orthorhombic SnO (space group Pmn21), +2.4% biaxial strain in the (010) plane, other dimensions held by SCAN => computed band gap Eg 1.8 eV [expt.: unstrained SnO (P4/nmm): band gap = 0.7 eV]
LaLuAl2O6 (space group I-42m), at 1.5 GPa by DFT-r2SCAN => computed band gap Eg 4.4 eV
BaCd2P2 (space group P-3m1), -0.8% biaxial strain in the (0001) plane by DFT (LDA) => computed band gap Eg 0.7 eV [expt.: unstrained BaCd2P2 (P-3m1): band gap = 1.46 eV (powder, photoluminescence)]
GaBSb2 (space group P-4m2) by DFT-r2SCAN (remark: doubtful: so small a gap may close between the k-points) => computed band gap Eg 0.0 eV
RuZrMo4N6 (space group P3m1) by WC => computed band gap Eg 0.0 eV
cubic BiBa2ScO6 (space group Fm-3m), P4/mmm order with 100% unlike pairs by DFT-PBEsol => computed band gap Eg 1.8 eV
orthorhombic InAu2 (space group Amm2) by DFT-PBEsol => computed band gap Eg 0.0 eV
monoclinic In9Pb (space group C2), on the lattice of PbSn9 by PBE+D3 => computed band gap Eg 0.0 eV
monoclinic PbLi2O2 (space group C2/c) by DFT-PBE => computed band gap Eg 2.4 eV
tetragonal HfO2, +1.5% biaxial strain in the (001) plane, other dimensions held by rVV10 => computed band gap Eg 4.4 eV [expt.: unstrained HfO2 (phase not stated): band gap = 5.8 eV (approximate value)]
rhombohedral ordered GaTe0.5Se0.5 (space group R-3m), -1% biaxial strain in the (11-20) plane by DFT-PBEsol => computed band gap Eg 0.0 eV [expt.: GaTe0.5Se0.5 (alloy, monoclinic, C2/m): band gap = 1.8 eV (nanostructure, photoluminescence)]
rhombohedral K2HN (space group R3m) by HSE06@PBE => computed band gap Eg 1.7 eV
2H-GaAgO2, -1.2% biaxial strain in the (0001) plane by GW (G0W0 from PBE) => computed band gap Eg 1.7 eV [expt.: unstrained GaAgO2 (β, cristobalite type): band gap = 2.18 eV]
Ba2SrTi3O9 (space group Pmm2), +1% uniaxial strain along [100] by DFT-r2SCAN => computed band gap Eg 2.2 eV
CdTe, at 4 GPa by HSE06@PBE => computed band gap Eg 1.7 eV [expt.: CdTe (F-43m) at ambient pressure: band gap = 1.44 eV]
spinel CdIn2O4 (space group Fd-3m), +1.5% biaxial strain in the (001) plane by DFT-PBE => computed band gap Eg 1.0 eV
CaGa2P2 (space group P63/mmc), at 3 GPa by DFT-PBE => computed band gap Eg 0.2 eV
orthorhombic Nb2TaZrHfN5 (space group Imm2), +1.2% shear strain between [001] and [100] by vdW-DF-C09 => computed band gap Eg 0.0 eV
orthorhombic Sc2YN3 (space group Immm), at 6 GPa by revPBE (remark: doubtful: so small a gap may close between the k-points) => computed band gap Eg 0.1 eV
orthorhombic AlGaInSb3 (space group Imm2) by PBE+D3 => computed band gap Eg 0.0 eV
trigonal ZrSSe (space group P3m1) by DFT-HSE06 => computed band gap Eg 1.1 eV [expt.: ZrSSe (P-3m1): band gap = 1.46 eV (single crystal, n-type, approximate)]
HfMoSi (space group Pnma), +3.38% shear strain between [100] and [010] by DFT (LDA) => computed band gap Eg 0.0 eV
RbFeTe2 (space group C2/c), -0.75% biaxial strain in the (100) plane by DFT-PBE => computed band gap Eg 0.3 eV
trigonal Te (space group P3221) by RPBE => computed band gap Eg 0.2 eV [expt.: band gap = 0.34 eV (crystalline Te)]
WMoN2 (space group Pmm2), -0.5% uniaxial strain along [001] by DFT-PBE => computed band gap Eg 0.0 eV
rhombohedral ordered RuGe0.25Si0.75 (space group R3) by DFT-PBEsol => computed band gap Eg 0.2 eV
monoclinic SnSi3C2Ge2 (space group Pm), +1.6% biaxial strain in the (010) plane by GFN1-xTB (tight binding) => computed band gap Eg 0.0 eV
Cr3MoN2 (space group Imm2) by DFT-PBEsol => computed band gap Eg 0.0 eV
monoclinic NiPdPtFe (space group P2/m), +1.5% uniaxial strain along [100] by DFT-PBEsol => computed band gap Eg 0.0 eV
TaNbO5 (space group Pm), at 4 GPa by HSE06@PBE => computed band gap Eg 4.0 eV
tetragonal Ti2ZrHfO8 (space group P-4m2) by LAK => computed band gap Eg 2.8 eV
monoclinic ZnSiO3 (space group C2/m), at 6 GPa by HSE06@PBE => computed band gap Eg 4.6 eV